CN5Nb6 in #164 / mBEEF / volume per atom: 10.7 Å³/atom
CdH6IrNa in #216, at 2.5 GPa / HSE06 / volume per atom: 9.0 Å³/atom
ordered Na0.5Li0.5NbS2 in #164 / HSE06 / volume per atom: 16.6 Å³/atom
Al3CuNbTa in #160 / HSE06 / volume per atom: 14.9 Å³/atom
AgEuFSe in #129 / SevenNet-0 (machine-learned potential) / volume per atom: 20.2 Å³/atom; vs observed: volume = 19.89 Å³/atom (293 K, diffraction)
SrMnCoP2 in I-4m2 / PET-OMat-S (machine-learned potential) / volume per atom: 16.9 Å³/atom
Al4Pb4Sc3Y in #8 / HSE06 / volume per atom: 23.0 Å³/atom
RbNaLi2S2 in P4mm / LDA / volume per atom: 20.3 Å³/atom
MoPt2-type Ni2V, -2.4% biaxial strain in the (001) plane / r2SCAN / volume per atom: 10.8 Å³/atom; vs observed: unstrained Ni2V (Immm): volume = 11.57 Å³/atom (diffraction)
AuK3SSe in #161 / PET-OMAD-S (machine-learned potential) / volume per atom: 32.4 Å³/atom
Ga2MgN4Si in #121, -1.5% biaxial strain in the (001) plane / PBEsol / volume per atom: 10.8 Å³/atom
BaCu2NSi2 in #139 / vdW-DF3-opt2 / volume per atom: 16.5 Å³/atom
LiH4WNS4 in I-4 / LDA / volume per atom: 15.4 Å³/atom
chalcopyrite AgInS2 in I-42d / OFR2 / volume per atom: 24.1 Å³/atom; vs observed: volume = 24.16 Å³/atom (diffraction)
GaMgNi2 in #194 / LDA / volume per atom: 13.2 Å³/atom
BrCa4ClH6 in #12 / r2SCAN+D3(BJ) / volume per atom: 14.2 Å³/atom
ordered Ta0.25Nb0.75C in #139 / N12 / volume per atom: 10.8 Å³/atom
AgCs5O2Te in #123 / r2SCAN+D4 / volume per atom: 38.8 Å³/atom
SiGe in R-3m, +1% biaxial strain in the (11-20) plane / r2SCAN / volume per atom: 21.7 Å³/atom
CN3Nb4 in #6 / r2SCAN+SOC / volume per atom: 12.0 Å³/atom
GeLi2S2Se2Sr in #42 / HSE06 / volume per atom: 22.6 Å³/atom
CsRb2Ir3S6 in Cm / MACE-MPA-0 (machine-learned potential) / volume per atom: 22.4 Å³/atom
CPbSi4 in #44 / PBEsol / volume per atom: 19.0 Å³/atom
B2Ba2MgO6 in #166 / PET-OMAD-S (machine-learned potential) / volume per atom: 12.3 Å³/atom; vs observed: volume = 12.38 Å³/atom (diffraction)